Calculated properties

CaFe2O4-type Dy2BaO4 / r2SCAN0 (remark: without LO-TO splitting) / ω_max(Γ) 596 cm^-1
Al2Nd4O9 (P2_1/c, no. 14) / r²SCAN (remark: 4f levels left out) / calculated smallest direct gap 4.59 eV / calculated band gap including spin-orbit coupling 4.58 eV
HfY2N3 (Immm, no. 71) / r²SCAN / shear modulus 152 GPa / Young's modulus 364 GPa
cubic double perovskite TaScBa2O6 / DD-r2SCANH with spin-orbit coupling / calculated VBM–CBM gap 5.5 eV; vs expt.: band gap = 4.66 eV (powder, diffuse reflectance)